TASK gives PbGe2Si5 (Pmm2) (at 2 GPa) a computed minimum direct energy gap of 0.507 eV.
B3PW91 predicts that Sc3Ga2N5 (I-4m2) has a computed minimum direct energy gap of 3.621 eV.
PBEsol+D3 predicts that Ga2S3 (I4_1md) (+2% strain along [001], no Poisson relaxation) has a computed minimum direct energy gap of 2.525 eV. When unstrained Ga2S3 (monoclinic, Cc) is measured, the band gap is 3.05 eV (single crystal, 300 K, thermoreflectance).
r2SCAN50 gives Ag3AsS4 (Pmn2_1) (+4.5% shear, axes [100] and [010]) a computed minimum direct energy gap of 4.357 eV.
HSE06 predicts that Ca2LaYCu2Se6 (Pm) has a computed minimum direct energy gap of 1.434 eV.
HSE06 gives InB3P3As (Cm) a computed minimum direct energy gap of 0.885 eV.
evGW@r2SCAN predicts that Ag6AsPSe8 (Pm) (remark: doubtful: the cells may differ in a second way, such as a distortion that only some of them made, so their differences needn't come from the stated change) has a computed minimum direct energy gap of 1.302 eV.
PBEsol predicts that ordered Hf0.5Zr0.5O2 (I4_1/a) has a computed minimum direct energy gap of 4.243 eV.
DSH gives Ba2UCdO6 (Fm-3m) a computed minimum direct energy gap of 5.038 eV.
MN15 predicts that BaLaS2F (P4/nmm) (on the lattice of BaLaSe2F) has a computed minimum direct energy gap of 2.957 eV.
optPBE-vdW predicts that alpha-TeO2 (P4_12_12) has a computed minimum direct energy gap of 3.177 eV. As measured, it has a smallest direct gap of 3.79 eV (alpha-TeO2 (paratellurite), powder, diffuse reflectance spectroscopy).
PBE0-1/3 predicts that Zn3Se2Te (I-4m2) (+2% uniaxial strain parallel to [100]) has a computed minimum direct energy gap of 3.132 eV and a median optical transition energy E_med of 7.175 eV.
r2SCAN+D3(BJ) predicts that ferroelectric thiourea (CH4N2S) has a computed minimum direct energy gap of 3.689 eV.
PBEsol+D3 predicts that C18H4Cl4N4S4 (P-1) has a computed minimum direct energy gap of 1.370 eV.
rSCAN gives Sr2AgBi (Fm-3m) (remark: doubtful: the gap is so narrow that the bands may be crossed or inverted) a computed minimum direct energy gap of 0.159 eV.
evGW0@r2SCAN predicts that SrLaF5 (P4/mmm) has a computed minimum direct energy gap of 9.229 eV.